Calculated properties

Hf₄Si₅W [R-3m, No. 166]
functional: PET-MAD-S 1.6 (machine-learned potential)
mean atomic volume: 18 Å3/atom

AgNbO3 [C2/m]
functional: r²SCAN
mean atomic volume: 16 Å3/atom
experimental value: AgNbO3 (Pbcm): volume = 12.15 Å³/atom (292 K, diffraction)

RuSe₂ [Pnnm, No. 58]
functional: PET-OMat-S+D3(BJ) (machine-learned potential)
mean atomic volume: 18 Å3/atom
experimental value: RuSe2 (Pa-3): volume = 17.42 Å³/atom (diffraction)

HfO₆Pb₂Zr [P4mm, No. 99], ε_biax = +1% in the (100) plane
functional: PBEsol
mean atomic volume: 14 Å3/atom

CaO₂Sr [P-6m2, No. 187], -1% [1-100] uniaxial strain
functional: PBE+D3
mean atomic volume: 15 Å3/atom

GeSSe₃Sn [Pm, No. 6], ε_biax = +1.6% in the (001) plane
functional: PET-MAD-S 1.6+D3(BJ) (machine-learned potential)
mean atomic volume: 24 Å3/atom

MgO₄Zn₃ [P3m1, No. 156]
functional: PBEsol+D3
mean atomic volume: 12 Å3/atom

Pd2Si [P63/mmc], at 20 GPa
functional: PET-OMAD-S (machine-learned potential)
mean atomic volume: 13 Å3/atom
experimental value: Pd2Si (P-62m) at ambient pressure: volume = 13.94 Å³/atom (diffraction)

AlO₈VW₂ [P2/c, No. 13]
functional: PBE+U
mean atomic volume: 11 Å3/atom

BaCaO₆Zr₂ [P4/mmm, No. 123], at 12 GPa
functional: rigid-ion Morse (force field)
mean atomic volume: 14 Å3/atom

GaInS₂ [P-3m1, No. 164], ε_biax = -1.5% in the (0001) plane
functional: PET-OMAD-S+D3(BJ) (machine-learned potential)
mean atomic volume: 22 Å3/atom

As₂BGa [P-4m2, No. 115]
functional: PET-OMAD-S (machine-learned potential)
mean atomic volume: 18 Å3/atom